Calculated properties

compound  symmetry  case  theory  remark  result  measured
alpha-germanium monoselenide  Pnma, orthorhombic  ε_biax = -1% in the (100) plane  rev-vdW-DF2  -  strain energy per atom 1.620 meV atom⁻¹; ⟨σ∥⟩ (tension positive) -1.041 GPa  -
orthorhombic AgTlTe  Pnma, orthorhombic  -  DFT-PBEsol  without LO-TO splitting  maximum zone-center phonon frequency (no LO-TO splitting) 142 cm⁻¹  -
Mo3WS8  Imm2  -  PBE+D3(BJ)  -  E_f -0.99 eV/atom  -
YLuAl2O6  I-42m  -  DFT-r2SCAN  -  calculated electronic band gap 4.38 eV  -
AlB2-type yttrium diboride  -  -  PET-MAD-S 1.6 (machine-learned potential)  -  lowest optical phonon frequency at Γ (imaginary shown as negative) 322.9 cm⁻¹  -
monoclinic Ag3VO4 (silver orthovanadate)  C2/c, monoclinic  ε_biax = -0.75% in the (001) plane  DFT-r2SCAN  doubtful: two programs disagree under PBEsol  first-shell Ag bond distance (max.) 2.404 Å  -
famatinite-type Cu3SbSe4  -  ε_biax = +3% in the (001) plane  DFT-PBEsol  -  a-axis lattice constant 5.801 Å; lattice parameter c 10.73 Å; mass per unit volume 5.780 g/cm3; mean nearest-neighbour distance 2.424 Å; shortest Se–X distance (X in the first shell) 2.393 Å; first-shell Se bond distance (max.) 2.642 Å  unstrained Cu3SbSe4 (I-42m): density 6 g/cm³ (298 K, pycnometric); unstrained Cu3SbSe4 (tetragonal permingeatite, I-42m): a = 5.649, c = 11.243 Å (ceramic, XRD)
cubic PtNiSi  F-43m, cubic  -  DFT-PBEsol  -  volume 14.2 Å3/atom  -
SiGe  P-6m2  -  DFT-PBEsol  without LO-TO splitting  maximum zone-center phonon frequency (no LO-TO splitting) 462 cm⁻¹  Si0.5Ge0.5 (diamond-type random alloy, Fd-3m): highest zone-centre phonon 490 cm⁻¹ (film, 300 K, Raman scattering)
α-cobalt  P63/mmc, hexagonal  -  DFT-PBEsol  -  volume 10.4 Å3/atom  volume 11.07 Å³/atom (diffraction)
cubic ordered SrHf0.5Zr0.5O3  Fm-3m, cubic  pressurized to 5 GPa  LDA (VWN)  -  calculated electronic band gap 3.50 eV  -
trigonal CoNi2Si6  P-3m1, trigonal  +1% equibiaxial strain in (0001), other strain components zero  PET-OMat-S (machine-learned potential)  -  strain energy per atom 2.659 meV atom⁻¹; ⟨σ∥⟩ (tension positive) 3.140 GPa  -
monoclinic ordered Cd0.5Mg0.5S0.5Se0.5  Cm, monoclinic  -  DFT-PBE  -  E_f -0.97 eV/atom  -
alpha-Ga4GeO8  -  -  GFN1-xTB (tight binding)  -  volume 11.5 Å3/atom  volume 10.84 Å³/atom (diffraction)
WNbO4  Cmmm  at 4 GPa  DFT-PBE  -  volume 11.5 Å3/atom  -
rock-salt lithium chloride  -  -  HSE06@PBE  -  calculated electronic band gap 7.76 eV  band gap 9.4 eV